Calculated properties

Compound; Symmetry; System; Theory; Volume per atom [Å³ per atom]; expt.
Sc-Rh-Ni-Ga compound ScRhNiGa; F-43m; -; LAK; 15; -
silver copper chloride Ag3CuCl4; I-42m; +1.2% biaxial strain in the (100) plane; MACE-MPA-0 (machine-learned potential); 26; -
Th2SiGeSe2; Immm; -; MACE-MPA-0 (machine-learned potential); 24; -
copper mercury tin telluride Cu2HgSnTe4; I-42m; +2.25% biaxial strain in the (001) plane; r²SCAN+D3(BJ)-ATM; 30; -
Hg4BeSe4Te; Imm2; -; DFT (PBEsol); 27; -
RbLiHfF6; P312; -; PBEsol+U; 17; -
tin lead germanide Sn8PbGe; P4/m; -; HSE06 hybrid DFT; 27; -
titanium hafnium tantalum germanide TiHfTaGe6; P2; at 4.5 GPa; DFT (PBEsol); 16; -
Ba2OPo; P4/nmm; -; DFT-LDA; 31; -
Ba4Mg4CuAg3; I4mm; -; PET-MAD-S 1.6 (machine-learned potential); 31; -
Mg-Pt-Ag compound MgPt3Ag2; P-3m1; -; DFT (PBEsol); 16; -
Ta-Ni-Pt compound Ta10NiPt; C2/m; -; HSE06 hybrid DFT; 17; -
GaAlPAs; R3m; -3% uniaxial strain along [0001]; DFT (PBEsol); 21; -
TiNiSi; F-43m; -; DFT-LDA; 14; TiNiSi (Pnma): volume = 13.19 Å³/atom (diffraction)
BeHg3S4; I-42m; +1% biaxial strain in the (001) plane; DFT (PBEsol); 22; -
Au4Se4IBr3; P1; -; PET-MAD-S 1.6 (machine-learned potential); 30; -